{"formula": "Ag", "xc": "revPBE", "volume per atom [Å3/atom]": 18.6, "lab value": "volume 17.05 Å³/atom (293 K, diffraction)"}
{"formula": "cubic Mg2Sn", "case": "pressurized to 2 GPa", "xc": "r2SCAN meta-GGA", "cell parameter a [Å]": 6.662, "ρ [g/cm3]": 3.759, "mean nearest-neighbour distance [Å]": 2.885, "smallest first-neighbour distance of tin [Å]": 2.885, "longest Sn bond length in the first coordination shell [Å]": 2.885, "relative change in volume ΔV/V0 [%]": -3.857, "lab value": "Mg2Sn (Fm-3m) at ambient pressure: density 3.591 g/cm³; Mg2Sn (fluorite type, Fm-3m) at ambient pressure: a = 6.763 Å"}
{"formula": "WGeSi", "sg": "Cm", "xc": "GGA-PBEsol", "cell parameter a [Å]": 12.21, "unit-cell edge length b [Å]": 4.609, "unit-cell edge length c [Å]": 4.617, "ρ [g/cm3]": 11.12, "mean nearest-neighbour distance [Å]": 2.617, "angle β between the conventional lattice vectors a and c [°]": 101.0}
{"formula": "tetragonal WCoCuAl", "sg": "P4mm", "case": "under uniaxial strain of +2% in the [100] direction", "xc": "revTPSS", "calculated bandgap [eV]": 0.00}
{"formula": "InGa3S4", "sg": "P3m1", "xc": "vdW-DF-cx", "remark": "doubtful: it includes the strain energy of another functional's geometry", "formation enthalpy [eV per atom]": -0.77}
{"formula": "PbGa9", "sg": "C2", "xc": "GGA-PBEsol", "first-shell ⟨d⟩ at the Ga site [Å]": 2.789}
{"formula": "trigonal LiSbS2", "sg": "P3m1", "xc": "GGA-PBEsol", "formation enthalpy [eV per atom]": -0.60}
{"formula": "orthorhombic GaAl2P3", "sg": "C222", "xc": "GGA-PBEsol", "cell parameter a [Å]": 5.461, "unit-cell edge length b [Å]": 16.38, "unit-cell edge length c [Å]": 5.460, "ρ [g/cm3]": 2.946, "mean nearest-neighbour distance [Å]": 2.363, "smallest first-neighbour distance of aluminum [Å]": 2.365}
{"formula": "tetragonal Ca4BiSbO", "sg": "I4mm", "xc": "HSE06@PBE", "calculated bandgap [eV]": 1.67}
{"formula": "hexagonal Mo2SSe3", "sg": "P-6m2", "xc": "r2SCAN+D3(BJ)", "ρ [g/cm3]": 6.451, "mean nearest-neighbour distance [Å]": 2.495, "cell parameter a [Å]": 3.267, "unit-cell edge length c [Å]": 25.67, "average nearest-neighbor distance at the 6-coordinate Mo site [Å]": 2.495}
{"formula": "TlGaTe2", "sg": "P4/mmm", "xc": "MACE-MPA-0 (machine-learned potential)", "volume per atom [Å3/atom]": 30.9, "lab value": "TlGaTe2 (I4/mcm): volume 30.48 Å³/atom (diffraction)"}
{"formula": "monoclinic CrMoB8", "sg": "C2/m", "case": "(010) plane strained biaxially by +1%", "xc": "r2SCAN+rVV10", "average DOS within approximately ±0.2 eV of the Fermi level [states/eV per atom]": 0.085}